Calculated properties

compound & space group & method & remark & mean atomic volume [Å³/atom] & measured \\
\hline
In$_{5}$NAs$_{2}$Sb$_{2}$ & Cm, #8 & MACE-MPA-0 (machine-learned potential) & doubtful: this method may have relaxed the cell to another structure than the given one & 29.7 & - \\
WAg$_{2}$Se$_{4}$ & I$\bar{4}$2m, #121 & rVV10 & - & 27.4 & - \\
Ga4Al3InAs6Sb2 & Cm & r2SCAN meta-GGA & - & 25.0 & - \\
HgK$_{2}$Cl$_{4}$ & C2/m, #12 & HSE06 hybrid DFT & - & 30.2 & HgK2Cl4 (Pnma): volume = 30.60 Å³/atom (diffraction) \\
SnMgK$_{2}$S$_{4}$ & I$\bar{4}$2m, #121 & r2SCAN+rVV10 & - & 24.4 & - \\
Mo$_{3}$NbC$_{4}$ & Fmm2, #42 & DFT (PBEsol) & - & 10.4 & - \\
Fe$_{3}$MnHf$_{2}$ & R$\bar{3}$m, #166 & r2SCAN meta-GGA & doubtful & 14.6 & - \\
Cu$_{2}$Ca$_{2}$Si & C2/c, #15 & DFT (PBEsol) & - & 19.0 & - \\
PdPtTe$_{3}$S & P3m1, #156 & r2SCAN+D3(BJ) & - & 22.5 & - \\
VHfTaO6 & P42nm & r2SCAN meta-GGA & - & 11.6 & - \\
Bi$_{2}$YLa$_{3}$Sb$_{2}$ & Cmmm, #65 & PET-OMat-S (machine-learned potential) & - & 34.8 & - \\
SmS2 & P21/c & DFT (PBEsol) & - & 20.2 & - \\
TiScSrBaO$_{6}$ & F$\bar{4}$3m, #216 & AM05 & - & 13.1 & - \\
Cd3Zn2Te5 & Cm & DFT (PBEsol) & - & 31.5 & - \\
Cr$_{3}$Mo$_{3}$W$_{6}$C$_{7}$N$_{5}$ & P1, #1 & DFT (PBEsol) & - & 9.6 & - \\
ordered Mg$_{0.6}$Cd$_{0.2}$Hg$_{0.2}$Se$_{0.2}$Te$_{0.8}$ & Cm, #8 & DFT (PBEsol) & - & 32.3 & - \\